DFT results

According to DFT-PBEsol, PdPtNi8 (No. 83) has a mean atomic volume of 11.4 A^3/atom.

At the DFT-HSE06 level, Nb3Ta2Mo2 (R-3m) shows a mean atomic volume of 17.1 A^3/atom.

At the BEEF-vdW level, KNbTe2 (No. 194) shows a mean atomic volume of 29.1 A^3/atom.

According to DFT-r2SCAN, ScYN2 (No. 25) has a mean atomic volume of 13.1 A^3/atom.

According to DFT-PBEsol, CsCl-type PdAl (biaxial ε∥ = -1.2%, (001) plane) (remark: doubtful: the k-mesh, or the interpolation on it, may be too coarse) has a mean atomic volume of 14.0 A^3/atom.

At the DFT (LDA) level, B3As2Sb (No. 44) (under uniaxial strain of +3% in the [010] direction) shows a mean atomic volume of 15.0 A^3/atom.

Measurements on unstrained ZnS (F-43m) find a volume of 19.84 Å³/atom (diffraction). According to DFT-PBEsol, zinc-blende ZnS (No. 216) (under uniaxial strain of +2% in the [110] direction) has a mean atomic volume of 19.4 A^3/atom.

When Cd2Nb2O7 (Fd-3m) is measured, the volume is 12.67 Å³/atom (diffraction). According to DFT-r2SCAN, Cd2Nb2O7 (Fd-3m) has a mean atomic volume of 12.7 A^3/atom.

At the DFT-PBEsol level, In2Al5Sb7 (R3m) shows a mean atomic volume of 30.7 A^3/atom.

According to PET-OMat-S (machine-learned potential), BeHg3Te3S (No. 160) has a mean atomic volume of 30.3 A^3/atom.

Measurements on BaBiO3 (C2/m) find a volume of 16.51 Å³/atom (diffraction). According to DFT-HSE06, monoclinic barium bismuthate (No. 12) has a mean atomic volume of 16.4 A^3/atom.

Experiment gives unstrained SiC (P3m1) a volume of 10.34 Å³/atom (diffraction). At the vdW-DF-C09 level, 15R-silicon carbide (biaxial ε∥ = +1.6%, (11-20) plane) shows a mean atomic volume of 10.8 A^3/atom.